DFT results

PBE+D3(BJ) run on HfSe2 (P63/mmc), sheet, 3 layers finished: ionization potential (IP) = 5.87 eV
PBEsol run on CoPdSi2 (No. 4), (100) face, slab thickness = 4.6 Å finished: E_vac − E_F = 4.79 eV
optB88-vdW run on 211 MAX phase Ti2AlC, (11-20) face, slab thickness = 6.1 Å finished: E_vac − E_F = 3.11 eV
PBE run on PbMnO4 (No. 65), substitutional Bi on the Mn site (Bi(Mn)), biaxial ε_∥ = -1.2% on (001) ≡ {001}_tet, doping level 1/4 finished: a = 6.611 angstrom, b lattice parameter = 6.736 angstrom, lattice constant c = 3.307 angstrom, avg. dopant–NN distance (6 neighbors) = 2.192 angstrom, relative change in mean atomic volume = 3.656 %
HSE06+D3(BJ)-ATM run on BiSb3SeTe5 (No. 8), (010) face, slab thickness = 6.4 Å finished: E_vac − E_F = 4.69 eV
PBE run on Ni3S2 (R32), (0001) surface, 14.0 Å film finished: calculated bandgap energy = 0.00 eV; vs experiment: bulk Ni3S2 (R32): band gap 0 eV (a metal, no gap)
rVV10 run on orthorhombic PdS2, substitutional Cl on the S site (Cl(S)), 1/16 substitution finished: substitution energy = 0.43 eV
LDA run on YSc5N6 (No. 10), substitutional Al on the Sc site (Al(Sc)) (site 1 of 3), 1/10 substitution (remark: doubtful: it includes the strain energy of another functional's geometry) finished: substitution energy = 2.37 eV
optB88-vdW run on AlTlS2 (No. 194), substitutional Mn on the Al site (Mn(Al)), 1/8 substitution finished: net spin magnetisation per cell = 3.989 μ_B, maximum local spin moment = 3.702 μ_B
PBEsol run on Ga3AlN2As2 (No. 35), neutral Al monovacancy (V(Al)), periodic cell with 32 atoms finished: largest displacement magnitude among host-lattice atoms = 0.499 angstrom
PET-OMat-S (machine-learned potential) run on Cs2NiO2 (I4/mmm), (110) surface, 6.2 Å film finished: surface energy γ = 0.12 J m⁻²
LAK run on CuCrS2 (R3m), Pd substituting for Cu, 1 in 7 finished: net spin magnetisation per cell = 20 μ_B, maximum local spin moment = 3.090 μ_B